Simulation summary

We ran DFT (PBEsol) on ordered LiTa0.5Nb0.5O3 [C2, No. 5] (ε_[001] = +1%, uniaxial) and found that its strain energy is 0.155 meV/atom and its uniaxial stress (tension positive) is 0.968 GPa.

When CdSn3O4 [P4mm] (on the lattice of ZnSn3O4) is calculated with DFT (PBE), the calculated band-gap energy is 0.2 eV.

When RuZr (Pm-3m) is measured, a = 3.25 Å (diffraction). We ran DFT (PBEsol) on B2 RuZr [Pm-3m, No. 221] and found that its mass density is 9.470 g cm⁻³, its average nearest-neighbour interatomic distance is 2.798 Å, its lattice parameter a is 3.231 Å and its average of the 8 shortest interatomic distances from the Ru site is 2.798 Å.

We ran DFT (PBE) on EuSnN2 [P3m1, No. 156] (under biaxial strain of +0.8% in the (0001) plane) and found that its volume is 18 Å³ per atom.

When YNi4Zn4Al4 [I4/mmm, No. 139] is calculated with DFT (PBE), the total magnetic moment per atom is 0.0 μB per atom.

We ran rSCAN on NbWO5 [I4mm, No. 107] and found that its calculated band-gap energy is 0.0 eV.

When LiBaBiTeO6 [F-43m, No. 216] is calculated with DFT (r2SCAN), the lowest zone-centre optic mode frequency (negative when imaginary) is -234.2 1/cm.

When cubic perovskite BaMoO3 (under biaxial strain of +3% in the (110) plane) is calculated with MACE-MPA-0 (machine-learned potential), the lowest zone-centre optic mode frequency (negative when imaginary) is 76.02 1/cm.

When La2NiLiSb4 [P-4m2, No. 115] is calculated with revPBE, the density of states within about 0.2 eV of the Fermi energy is 0.419 states/eV per atom.

We ran DFT (PBEsol) on Li2SrSnS4 [I-42m, No. 121] (under 3 GPa pressure) and found that its directional harmonic mean hole mass ⟨1/mh*⟩⁻¹ is 0.707 m0.

We ran DFT (PBEsol) on CaCuO2 [Cmcm] (on the lattice of SrCuO2) and found that its density of states within about 0.2 eV of the Fermi energy is 0.181 states/eV per atom.

When orthorhombic ditungsten carbide is calculated with DFT (PBEsol), the volume is 12 Å³ per atom.

Experiment gives K3TaO8 (I-42m) a highest zone-centre phonon of 833 cm⁻¹ (powder, room-temperature Raman). We ran r2SCAN+D3(BJ)-ATM on K3TaO8 [I-42m, No. 121] (remark: without LO-TO splitting) and found that its highest phonon wavenumber at q = 0 (without LO–TO splitting) is 905 1/cm.

We ran PET-MAD-S 1.6 (machine-learned potential) on HfTa3Si4 [Pm, No. 6] and found that its formation enthalpy is -0.6 eV/atom.

We ran hybrid DFT (HSE06) on antiperovskite Ca3SnO [Pm-3m] (+2.25% shear strain between [001] and [110]) and found that its calculated band-gap energy is 0.2 eV.

We ran MACE-MPA-0 (machine-learned potential) on FePd (iron palladium) [R-3m, No. 166] (-3% (0001) biaxial strain, out-of-plane dimension fixed) and found that its strain energy is 34.19 meV/atom and its average in-plane stress (tensile positive) is -14.05 GPa.